Computed values

According to r²SCAN+rVV10, cubic potassium zinc trifluoride has a calculated band gap of 4.62 eV.
At the HSE06 level, marcasite-type osmium diantimonide (single point on the r2SCAN geometry) shows a calculated band gap of 0.82 eV. When OsSb2 (Pnnm) is measured, the band gap is 0.2 eV.
According to HSE06+D3, cadmium tin diphosphide chalcopyrite has a calculated band gap of 1.37 eV. In the lab, it shows a band gap of 1.17 eV (chalcopyrite).
According to B3LYP, wolframite nickel tungsten oxide has a calculated band gap of 4.15 eV. When it is measured, the optical gap is 3.0 eV (from a Tauc plot that assumes an indirect gap, at room temperature, by optical absorption, on a platelet of compacted powder).
At the HSE06 with spin-orbit coupling level, strontiofluorite (strontium difluoride) (single point on the r2SCAN geometry) shows a calculated band gap of 9.02 eV.
According to HSE06, RbBiGeS4 (P21/c) (on the r2SCAN+rVV10 structure) has a calculated band gap of 2.58 eV. In experiments on RbBiGeS4 (monoclinic), the band gap is 2.23 eV.
At the GGA-PBEsol level, europium hexaboride (EuB$_6$) (Pm-3m) shows a calculated band gap of 0.00 eV.
At the HSEsol level, cobalt(II) antimonate (CoSb$_2$O$_6$) (P4$_2$/mnm) shows a calculated band gap of 1.96 eV. Experiment gives it an optical gap of 1.82 eV (powder, UV-visible spectroscopy).
According to r²SCAN, rutile SnO2 (P42/mnm) has a calculated band gap of 1.77 eV. Experimentally, SnO2 (P42/mnm) has a band gap of 3.7 eV (rutile).
According to LDA, La$_4$InSbS$_9$ (P4$_1$2$_1$2) has a calculated band gap of 2.03 eV. Experimentally, La4InSbS9 (P41212) has an optical gap of 2.07 eV.
At the HSE06 level, strontium indium oxide (SrIn$_2$O$_4$) (Pnma) (single point on the r2SCAN geometry) shows a calculated band gap of 3.46 eV. Measurements on it find a band gap of 3.6 eV (tunnel structure).
At the PBEsol with ACBN0's U's level, jeppeite (potassium hexatitanate) (single point on the r2SCAN geometry) shows a calculated band gap of 3.99 eV. Experiment gives it a band gap of 3.5 eV (powder).
At the G₀W₀@HSE06 level, K3B6O10Br (R3m) (on the r2SCAN structure) shows a calculated band gap of 8.88 eV.
According to PBE0, wurtzite-stannite Cu$_2$MgSiS$_4$ has a calculated band gap of 3.76 eV. As measured, Cu2MgSiS4 (Pmn21) has a band gap of 3.2 eV (powder, UV/Vis/NIR diffuse reflectance).
According to revTPSS, dirhenium heptoxide (Re$_2$O$_7$) (P2$_1$2$_1$2$_1$) (remark: it relaxed far from the starting structure) has a calculated band gap of 2.98 eV.
At the GGA-PBE level, tantalum(IV) chloride (TaCl$_4$) (C2/m) shows a calculated band gap of 1.24 eV.
According to r²SCAN0, ferroelectric lithium metatantalate (single point on the r2SCAN geometry) has a calculated band gap of 6.52 eV. In the lab, LiTaO3 (R3c) shows a band gap of 4.7 eV.
According to GGA-PBEsol, copper(II) oxysulfate (Cu$_2$O(SO$_4$)) (C2/m) has a calculated band gap of 0.21 eV.
At the HSE06, corrected for spin-orbit coupling level, lanthanum copper oxytelluride (LaCuOTe) (P4/nmm) shows a calculated band gap of 2.06 eV. In experiments on LaCuOTe (P4/nmm), the band gap is 2.4 eV (indirect).
At the BLYP level, CsSmGeSe$_4$ (P2$_1$2$_1$2$_1$) (remark: 4f levels left out) shows a calculated band gap of 1.56 eV. When it is measured, the band gap is 2.2 eV.
At the G₀W₀@r²SCAN level, ZrSeS (P3m1) (at the r2SCAN+rVV10 geometry) shows a calculated band gap of 1.57 eV. In experiments on ZrSeS (alloy, P-3m1), the band gap is 1.32 eV (optical absorption).
According to r²SCAN+D3, scheelite-type sodium metaperiodate has a calculated band gap of 2.63 eV.
According to B3LYP, NaInSe$_2$ (R-3m) has a calculated band gap of 1.98 eV.
At the PBE0 level, Ca$_{10}$Ge$_{16}$B$_6$O$_{51}$ (Pba2) (single point on the r2SCAN geometry) shows a calculated band gap of 5.70 eV.
According to PBE0, dirubidium carbonate (Rb$_2$CO$_3$) (P2$_1$/c) has a calculated band gap of 5.73 eV.
At the revPBE level, Bi$_7$O$_5$F$_{11}$ (C2) shows a calculated band gap of 3.96 eV. Experimentally, it has a band gap of 4.05 eV (UV-vis diffuse reflectance).
According to r²SCANh, IrSe2 (Pnma) (on the r2SCAN structure) has a calculated band gap of 0.70 eV. As measured, IrSe2 (Pnma) has an optical gap of 1.0 eV (298 K, approximate).
According to LC-ωPBE, CsSbSe$_2$ (P2$_1$/c) (at the r2SCAN+rVV10 geometry) has a calculated band gap of 6.27 eV.
According to B3LYP, Li$_2$PbGeS$_4$ (I-42m) has a calculated band gap of 3.31 eV. Experiment gives it a band gap of 2.41 eV (tetragonal).
At the LDA level, BaSm$_2$ZnO$_5$ (Pnma) (remark: 4f levels left out) shows a calculated band gap of 3.01 eV.
At the mBJ level, LiSrAl3N4 (P-1) (on the r2SCAN structure) shows a calculated band gap of 4.14 eV. When it is measured, the optical gap is 4.7 eV.
According to PBE0, cubic perovskite potassium metaniobate has a calculated band gap of 3.60 eV.